Calculated properties

At the HSE06 level, Ag2MgSiTe4 (space group I-42m, no. 121) shows a calculated minimum direct energy gap of 1.43 eV.
At the HSE06 level, AuMgRbS2 (space group Cmme, no. 67) shows a calculated minimum direct energy gap of 3.08 eV and a calculated energy gap including spin-orbit interaction of 2.88 eV.
At the HSE06+D3 level, Cd5S4Se (space group R3m, no. 160) shows a calculated minimum direct energy gap of 1.77 eV, a calculated energy gap including spin-orbit interaction of 1.64 eV, a density of 5.08 g/cc and a ΔE vs. competing phases of 6 meV/atom.
According to HSE06, AgMnO4 (space group P21/c, no. 14) has a calculated minimum direct energy gap of 1.47 eV and a calculated energy gap including spin-orbit interaction of 1.42 eV.
According to HSE06, O2Sb2Sr5 (space group Ima2, no. 46) has a calculated minimum direct energy gap of 2.04 eV and a calculated energy gap including spin-orbit interaction of 1.80 eV.
At the HSE06+D3 level, Cd2Se3Zn (space group Imm2, no. 44) shows a calculated minimum direct energy gap of 1.78 eV, a calculated energy gap including spin-orbit interaction of 1.66 eV, a density of 5.67 g/cc and a ΔE vs. competing phases of 7 meV/atom. As measured, Cd2Se3Zn (alloy, P63mc) has a band gap of 1.99 eV (295 K, photoluminescence).
At the HSE06 level, monoclinic Li2O3Zr (space group C2/c, no. 15) shows a calculated minimum direct energy gap of 5.60 eV, a calculated energy gap including spin-orbit interaction of 5.60 eV, a density of 4.20 g/cc and a ΔE vs. competing phases of 9 meV/atom. Experimentally, it has a smallest direct gap of 5.5 eV (powder, UV-vis diffuse reflectance) and a density of 4150 kg/m³ (298 K, theoretical density).
At the HSE06 level, CdCsN3O6 (space group R3, no. 146) shows a calculated minimum direct energy gap of 4.23 eV.
According to HSE06, Ge3Si13 (space group P1, no. 1) has a calculated minimum direct energy gap of 1.42 eV.
At the HSE06 level, AlIn2N3 (space group Cmc21, no. 36) shows a calculated minimum direct energy gap of 2.10 eV.
At the HSE06 level, GaIn3O6 (space group R-3, no. 148) shows a calculated minimum direct energy gap of 3.08 eV.
At the HSE06 level, barytocalcite BaC2CaO6 shows a calculated minimum direct energy gap of 6.76 eV and a calculated energy gap including spin-orbit interaction of 6.72 eV.
According to HSE06, AgInSTe (space group I212121, no. 24) has a calculated minimum direct energy gap of 1.20 eV.
At the HSE06 level, BiSb3Se6 (space group P21/m, no. 11) shows a calculated minimum direct energy gap of 1.08 eV and a calculated energy gap including spin-orbit interaction of 0.58 eV.
According to PBE0, monoclinic ZrO2 (space group P21/c) has a calculated minimum direct energy gap of 6.09 eV, a density of 5.83 g/cc and a ΔE vs. competing phases of -355 meV/atom. Experiment gives ZrO2 (P21/c) a smallest direct gap of 5.3 eV (monoclinic, electron energy loss spectroscopy) and a density of 5.89 g/cm³ (baddeleyite).
At the HSE06 level, CdNa2Se2 (space group Ibam, no. 72) shows a calculated minimum direct energy gap of 2.21 eV and a calculated energy gap including spin-orbit interaction of 2.12 eV.
At the HSE06 level, MgP2 (space group P41212, no. 92) shows a calculated minimum direct energy gap of 2.23 eV.
At the HSE06 level, Bi3O2Te3 (space group I4/mmm, no. 139) shows a calculated minimum direct energy gap of 0.46 eV and a calculated energy gap including spin-orbit interaction of 0.00 eV.
At the HSE06 level, NdS2Tl (space group R-3m, no. 166) (remark: 4f levels left out) shows a calculated minimum direct energy gap of 3.01 eV and a calculated energy gap including spin-orbit interaction of 2.16 eV.
According to r2SCAN, CdS5Zn4 (space group P3m1, no. 156) has a calculated minimum direct energy gap of 1.97 eV. In experiments on CdS5Zn4 (alloy, F-43m), the band gap is 3.25 eV (film, 190 nm, optical absorption).
At the HSE06 level, half-Heusler BiHoNi (remark: 4f levels left out) shows a calculated minimum direct energy gap of 1.10 eV and a calculated energy gap including spin-orbit interaction of 0.24 eV.
According to HSE06, HgMg2S3 (space group Cmc21, no. 36) has a calculated minimum direct energy gap of 2.98 eV, a calculated energy gap including spin-orbit interaction of 2.97 eV, a density of 4.03 g/cc and a ΔE vs. competing phases of 12 meV/atom.
According to HSE06, InMg2N4P (space group Pmn21, no. 31) has a calculated minimum direct energy gap of 3.24 eV and a calculated energy gap including spin-orbit interaction of 3.22 eV.
At the HSE06 level, AlBaGaTe4 (space group P4/nbm, no. 125) shows a calculated minimum direct energy gap of 1.67 eV.
At the HSE06 level, CdHg2SeTe2 (space group Cmc21, no. 36) shows a calculated minimum direct energy gap of 0.48 eV.
At the HSE06 level, CrSe3Si (space group R-3, no. 148) shows a calculated minimum direct energy gap of 2.37 eV.
At the HSE06 level, O7Sc2Sn2 (space group P21/m, no. 11) shows a calculated minimum direct energy gap of 3.22 eV.
At the HSE06 level, Al2CdGeN4 (space group I-42m, no. 121) shows a calculated minimum direct energy gap of 3.41 eV and a calculated energy gap including spin-orbit interaction of 3.38 eV.
According to HSE06, Se4TeZn5 (space group I-4m2, no. 119) has a calculated minimum direct energy gap of 2.13 eV and a calculated energy gap including spin-orbit interaction of 1.89 eV.
At the HSE06 level, anti-La2O3-type Mg3Sb2 shows a calculated minimum direct energy gap of 1.82 eV and a calculated energy gap including spin-orbit interaction of 0.49 eV. Experimentally, it has a band gap of 0.8 eV.
At the HSE06+D3 level, KSnAs (space group P63mc) shows a calculated minimum direct energy gap of 1.17 eV, a calculated energy gap including spin-orbit interaction of 1.12 eV, a density of 4.35 g/cc and a ΔE vs. competing phases of -30 meV/atom. Experiment gives it an optical gap of 0.65 eV (from a Tauc plot for an indirect gap, at an unstated temperature, by diffuse reflectance).
At the HSE06 level, Sc2TeS2 (space group Immm) shows a calculated minimum direct energy gap of 2.07 eV and a calculated energy gap including spin-orbit interaction of 1.43 eV.